Computed values

Within DFT-PBE, TiSiO4 [Cmmm] (+1.5% biaxial strain in the (010) plane) is found to have a longest center-to-vertex distance in the Ti coordination polyhedron of 2.018 Å and a strain component in the direction normal to (010) of -0.261 %.
TaRe$_3$S$_4$Te$_4$ [R3m, No. 160] was studied in DFT-PBE (remark: doubtful: it includes the strain energy of another functional's geometry), where its formation enthalpy equals -0.46 eV/atom.
Within DFT (LDA), fcc Ni (spins ferromagnetic) (remark: doubtful: the average over energy may be far from the value at the Fermi level itself, and can even change the other way) is found to have an electronic DOS in a window of about ±0.4 eV centered on the Fermi energy of 1.560 states/eV per atom and a spin polarization near the Fermi level of -57.10 %.
zinc-blende ZnTe (+3% uniaxial strain along [110]) was studied in PBE0@PBE, where its computed bandgap energy equals 2.50 eV. Experimentally, unstrained ZnTe (cubic, F-43m) has a band gap of 2.25 eV (300 K).
Within PBE+D3(BJ), Sn$_3$S$_2$Se$_4$ [P3m1, No. 156] is found to have a V/N of 24.5 Å³ per atom.
hexagonal-diamond Ge [P63/mmc] was studied in DFT-r2SCAN, where its stiffness matrix element C44 equals 44.64 GPa, its isotropic Poisson ratio (VRH) equals 0.194, its empirical-model Hv equals 8.314 GPa, its longitudinal acoustic velocity (polycrystalline average) equals 5.241 km/s, its transverse sound velocity v$_t$ of the polycrystalline aggregate equals 3.228 km/s and its θ$_D$^el equals 373.8 K. In the lab, Ge (Fd-3m) shows a Poisson's ratio of 0.207 (isotropic average of measured elastic constants), a longitudinal speed of sound of 5.41 km/s, a transverse speed of sound of 3.26 km/s and a Debye temperature of 374 K (compiled low-temperature limit). In the lab, Ge (diamond, Fd-3m) shows a Knoop hardness of 780 kgf/mm² (300 K).
Within DFT (LDA), ordered In$_{0.5}$Ga$_{0.5}$P$_{0.25}$As$_{0.75}$ [R3m, No. 160] is found to have a formation enthalpy of -0.23 eV/atom.
ordered W$_{0.5}$Mo$_{0.5}$S$_{1.5}$Te$_{0.5}$ [P-6m2, No. 187] was studied in PBE+D3(BJ), where its V/N equals 18.9 Å³ per atom.